DFT results

Calculations on a free-standing 2D crystal of ε-GaSe (4 layers) with HSE06@PBE yield a computed band-gap energy of 1.77 eV. In the lab, GaSe (P-6m2) shows an optical gap of 2.4 eV (film, 2 layers, photoluminescence).
With LDA, we obtain for the (010) surface of CaSn [Cmcm] (11.5 Å film) (remark: doubtful: it includes the strain energy of another functional's geometry) a γ_surf of 0.52 J m-2.
Calculations on zinc-blende GaSb [F-43m] with r2SCAN yield a volume of 28.7 Å³/atom.
With HSE06@PBE, we obtain for the (110) surface of zinc-blende CdTe [F-43m] (9.3 Å film) an EA of 3.73 eV. Measurements on CdTe (cubic, F-43m) find an electron affinity of 4.28 eV.
With optB88-vdW, we obtain for WC-type HfS [P-6m2] a N(E) within ~0.4 eV of EF of 0.102 states/eV per atom.
Calculations on the (11-20) intermetallic LiPt surface [P-6m2] (8.3 Å film) with PBEsol yield a N(E) within ~0.2 eV of EF of 0.536 states/eV per atom.
Calculations on the (0001) hcp Cu surface (19.1 Å film) with PBE yield a N(E) within ~0.2 eV of EF of 0.346 states/eV per atom.
Calculations on ordered Mg0.4Zn0.6S0.6Se0.4 [R3m] with SevenNet-0 (machine-learned potential) yield a c44 of 20.00 GPa.